With MACE-MPA-0+D3(BJ) (machine-learned potential), we obtain for Cl4 Na1 O1 Ta1 in C2, #5 (remark: without LO-TO splitting) a highest zone-center phonon frequency of 460 cm-1.
With WC, we obtain for Au1 K1 Na2 Se2 in Pnnm, #58 (remark: doubtful: it relaxed to a cell whose proportions differ from the given one's by over 8%; without LO-TO splitting) a highest zone-center phonon frequency of 237 cm-1.
Calculations on Al2 S1 Se2 in C2/m, #12 with PET-MAD-S 1.6 (machine-learned potential) (remark: without LO-TO splitting) yield a highest zone-center phonon frequency of 446 cm-1.
With GGA-PBEsol, we obtain for 27R-SiC (-1.6% isotropic strain within the (0001) plane) (remark: without LO-TO splitting) a highest zone-center phonon frequency of 958 cm-1. In the lab, unstrained SiC (3-layer polytype, F-43m) shows a highest zone-centre phonon of 795 cm⁻¹ (Raman).
Calculations on SrMgAsBr in P4/nmm with GGA-PBEsol (remark: without LO-TO splitting) yield a highest zone-center phonon frequency of 272 cm-1.
With N12, we obtain for Cl3 Cs1 K2 in P-3m1, #164 (remark: without LO-TO splitting) a highest zone-center phonon frequency of 172 cm-1.
With PET-OMat-S+D3(BJ) (machine-learned potential), we obtain for As1 Cd1 I1 Sr1 in R-3m, #166 (+2% isotropic strain within the (0001) plane) (remark: without LO-TO splitting) a highest zone-center phonon frequency of 172 cm-1.
With GGA-PBEsol, we obtain for Co3 Ta1 Zn2 in P4/mmm, #123 (remark: without LO-TO splitting) a highest zone-center phonon frequency of 262 cm-1.